DFT (r2SCAN) run on Ba2MnSb4Ti (I-4m2) (remark: doubtful) finished: net magnetic moment = 0.38 μB/atom
DFT-PBEsol run on MnCoS (F-43m), at 6 GPa finished: net magnetic moment = 1.33 μB/atom
vdW-DF-cx run on Cu3MgO4 (P-43m), external pressure of 8 GPa finished: net magnetic moment = 0.00 μB/atom
DFT-PBEsol run on Al2GaGeMn2 (P4mm) finished: net magnetic moment = 0.64 μB/atom
DFT (LDA) run on CrN3Ti2 (P-3m1), applied [1-100]–[0001] shear of +2.25% finished: net magnetic moment = 0.35 μB/atom
DFT (LDA) run on BiMnO3 (P4mm), external pressure of 6 GPa finished: net magnetic moment = 0.74 μB/atom; vs experimental value: BiMnO3 (monoclinic distorted perovskite, C2/c) at ambient pressure: saturation moment per atom = 0.784 μB (magnetization)
DFT (r2SCAN) run on Fe3Al (Fm-3m) finished: net magnetic moment = 1.83 μB/atom; vs experimental value: saturation moment per atom = 1.3 μB
DFT-PBE run on CrMn3O8 (C2/m), under uniaxial strain of +0.8% in the [001] direction finished: net magnetic moment = 0.09 μB/atom
DFT-PBE run on FeNi2O3 (P-3m1), +1.6% isotropic strain within the (10-10) plane (remark: not the ground state) finished: net magnetic moment = 1.29 μB/atom
DFT-PBE run on Co7Mn (P4/mmm), -2% isotropic strain within the (110) plane finished: net magnetic moment = 1.88 μB/atom
rSCAN run on Li3MoF6 (Fm-3m), at 15 GPa finished: net magnetic moment = 0.30 μB/atom
DFT (r2SCAN) run on Co4Fe3Ni2Si3 (P-3m1) finished: net magnetic moment = 1.29 μB/atom